## rhombohedral C₅Hf₂Ti₂W in R3m, rhombohedral
PET-OMAD-S (machine-learned potential) results
bulk modulus B: 263 GPa

## rock-salt strontium monotelluride
WC results
bulk modulus B: 36 GPa
measured: bulk modulus 40 GPa (powder, high-pressure X-ray diffraction)